First-principles data

* MnFePtNi (Pmmm), -3% uniaxial strain along [100]: DFT (PBE) theoretical band-gap energy 0.00 eV
* wurtzite ZnS (P63mc), -2.4% biaxial strain in the (0001) plane: revPBE atomic volume 19.9 Å^3/atom [measured: unstrained ZnS (P63mc): volume = 19.81 Å³/atom (diffraction)]
* Bi4SeTe5, two-dimensional (2D) nanosheet, uniaxial ε = -1% along the shortest lattice translation: DFT (PBE) (remark: doubtful) E_vac − E_VBM 5.60 eV
* Hf3Si3N8 (P31c): HSE06 hybrid DFT theoretical direct band gap 3.754 eV
* GaInO3 (R3c): HSE06 hybrid DFT theoretical direct band gap 3.459 eV [measured: GaInO3 (β-Ga2O3 type, C2/m): band gap = 3.3 eV (approximate)]
* LuScO3 (P3m1): DFT (PBE) (remark: without LO-TO splitting) highest optical phonon frequency at Γ 536 cm-1
* LiAgCO3 (P1), 67% unlike-species pairs, P1 ordering: MACE-MPA-0 (machine-learned potential) (remark: doubtful: it relaxed to a cell whose proportions differ from the given one's by over 8%) Debye temperature from elastic wave velocities 252.6 K
* BeTi (Pm-3m): DFT (PBE) (remark: without LO-TO splitting) highest optical phonon frequency at Γ 472 cm-1
* FeNiB (Ima2), under biaxial strain of +2.4% in the (001) plane: DFT (PBE) net magnetization 0.84 μB per atom
* Ca2FeCoO6 (Fm-3m): DFT (PBEsol) heat of formation -1.95 eV atom⁻¹
* BAl2P2As (Imm2): DFT (PBE) harmonic mean of the directional hole effective masses 0.308 m_0
* NaLiS2 (P63/mmc): DFT-LDA (remark: without LO-TO splitting) highest optical phonon frequency at Γ 403 cm-1
* rutile CoF2: DFT (PBE) (remark: doubtful) harmonic mean of the directional hole effective masses 4.653 m_0, polycrystalline Poisson's ratio ν (Hill average) 0.355, v_t (polycrystal) 2.726 km/s, Debye temperature from elastic wave velocities 398.4 K [measured: Poisson's ratio = 0.347 (rutile, 298 K, Hill average from single-crystal elastic constants, ultrasonic pulse), transverse speed of sound = 2.922 km/s (rutile, 298 K, isotropic Hill average from single-crystal elastic constants, resonance), Debye temperature = 428 K (from elastic constants)]
* AlGaB2N4 (Amm2), -1% [001] uniaxial strain: PW91 theoretical band-gap energy 3.23 eV
* ZrSe2 (P-3m1), -1.5% [11-20] uniaxial strain: PBE+D3(BJ) atomic volume 24.0 Å^3/atom
* rock-salt AgCl (Fm-3m): PBE+D3 modulus of rigidity (Hill average) 8.64 GPa, isotropic Young's modulus in the Voigt–Reuss–Hill (VRH) scheme 24.47 GPa, C11 67.40 GPa, C12 39.72 GPa, C44 6.24 GPa [measured: shear modulus = 7.1 GPa, Young's modulus = 20 GPa, C11 = 59.65 GPa (single crystal, 300 K), C12 = 36 GPa (single crystal, 298 K), C44 = 6.25 GPa (NaCl structure, single crystal, 298 K)]
* IrRuNi6Si8 (Pm): DFT (PBE) (remark: doubtful: it includes the strain energy of another functional's geometry) heat of formation -0.52 eV atom⁻¹
* Fe3CoPd4Ni4 (Pmm2), under biaxial strain of +1.6% in the (001) plane: DFT (PBE) electronic density of states near the Fermi level (within about 0.4 eV) 0.872 states/eV per atom, spin polarisation in the vicinity of the Fermi level -63.28 %, max. atomic spin moment m_s 3.090 μB
* VSe2 (P-3m1): PBE+D3(BJ) (remark: not the ground state; doubtful) mean magnitude of the group velocity on the Fermi surface 3.325 10⁵ m/s
* Ni2AlSb (Pmn21): DFT (PBE) atomic volume 15.0 Å^3/atom
* Al5P2As2Sb (I-4m2): DFT-LDA (remark: without LO-TO splitting) highest optical phonon frequency at Γ 432 cm-1
* NbSe2, two-dimensional (2D) nanosheet, isotropic in-plane strain of +2.4%: DFT (PBEsol) lowest q = 0 optical phonon frequency ν_opt (minus sign if imaginary) 117.8 cm-1
* NaAgIBr (R3m): DFT (PBEsol) (remark: without LO-TO splitting) highest optical phonon frequency at Γ 146 cm-1
* HfTaW4 (F-43m): r2SCAN meta-GGA electronic density of states near the Fermi level (within about 0.2 eV) 0.417 states/eV per atom